Q: What does TPSS give for orthorhombic Al₄NAs₃ (space group Amm2)?
A: The average DOS within approximately ±0.2 eV of the Fermi level is 0.107 states/eV per atom.

Q: What does TASK give for C5H13N3O3 (space group P-1) (-1% biaxial strain in the (001) plane)?
A: The calculated band gap is 4.61 eV.

Q: What does SOGGA give for rhombohedral TaLaPb₂O₆ (space group R-3) (remark: doubtful)?
A: The mh* (harmonic average over directions) is 0.705 m0.

Task: estimate the r2SCAN meta-GGA result for Fr2NaLiSe2 (space group P-4m2) (-3% uniaxial strain along [100]).
Answer: optical absorption threshold at 10 per micron 3.589 eV, optical reflectance for 589 nm light 14.70 %, optical constant n at 589 nm 2.244, extinction coefficient k at 589 nm 0.000, optical constant n at 193 nm 1.567 and extinction coefficient k at 193 nm 1.276

Task: estimate the r2SCAN meta-GGA result for hexagonal GaZnTi (space group P6₃/mmc).
Answer: lattice constant a 4.203 Å, unit-cell edge length c 5.906 Å, density 6.726 g/cm3 and mean NN distance 2.564 Å

Task: estimate the DFT (PBEsol) result for Cd2WVN4 (space group P-6m2) (on the lattice of Cd2WMoN4).
Answer: average DOS within approximately ±0.2 eV of the Fermi level 0.323 states/eV per atom, spin polarisation near the Fermi level -54.28 % and max. atomic spin moment ms 0.493 μ_B

Task: estimate the MVS result for rhombohedral PuCaO₄ (space group R-3m).
Answer: net spin moment 0.33 μB/atom

Task: estimate the HSE12s result for hexagonal Al₅Mo (space group P6₃22).
Answer: V/N 15.1 Å³ per atom
When it is measured, the volume is 15.43 Å³/atom (diffraction).

Q: What does DFT-LDA give for orthorhombic SrBa₃O₄ (space group Amm2) (remark: doubtful: it includes the strain energy of another functional's geometry)?
A: The formation energy per atom is -2.70 eV/atom.

Task: estimate the MACE-MPA-0 (machine-learned potential) result for Zr3Ni3Al2Ga (space group Amm2).
Answer: V/N 16.0 Å³ per atom

Task: estimate the PET-OMat-S (machine-learned potential) result for tetragonal Au₂Ag₇ (space group I4/mmm).
Answer: Hill-averaged shear modulus GH 21.83 GPa, Hill-averaged Young's modulus 60.89 GPa, elastic modulus C11 130.6 GPa, elastic modulus C12 67.21 GPa, elastic modulus C13 89.54 GPa and elastic modulus C33 113.4 GPa

Task: estimate the MACE-MPA-0 (machine-learned potential) result for orthorhombic Pt₂BaSi (space group Pmmn).
Answer: Hill-averaged shear modulus GH 24.82 GPa, Hill-averaged Young's modulus 67.53 GPa, Poisson's ratio νH in the Hill approximation 0.360, longitudinal sound speed in the polycrystalline material 3.389 km/s, transverse wave speed cT in a polycrystalline solid 1.584 km/s and Debye temperature from elastic wave velocities 185.9 K

Q: What does r2SCAN meta-GGA give for orthorhombic Sn₂Rh (space group Cmce) (ε_[100] = -2%, uniaxial)?
A: The total energy per atom referenced to zero strain is 3.706 meV atom⁻¹ and the uniaxial normal stress (compression negative) is -2.860 GPa.

Q: What does DFT-LDA give for orthorhombic Bi₂Hf (space group Pnma)?
A: The average DOS within approximately ±0.4 eV of the Fermi level is 0.341 states/eV per atom.

Task: estimate the HSE06+D3 result for monoclinic C₆H₆S₆ (space group P2₁/c) (ε_[010] = +1.6%, uniaxial).
Answer: distance from C to its farthest first-shell neighbor 1.097 Å and avg. transverse strain εT -0.270 %

Task: estimate the SevenNet-0+D3(BJ) (machine-learned potential) result for orthorhombic Ti₂BiScBa₂O₉ (space group Cmmm).
Answer: V/N 13.0 Å³ per atom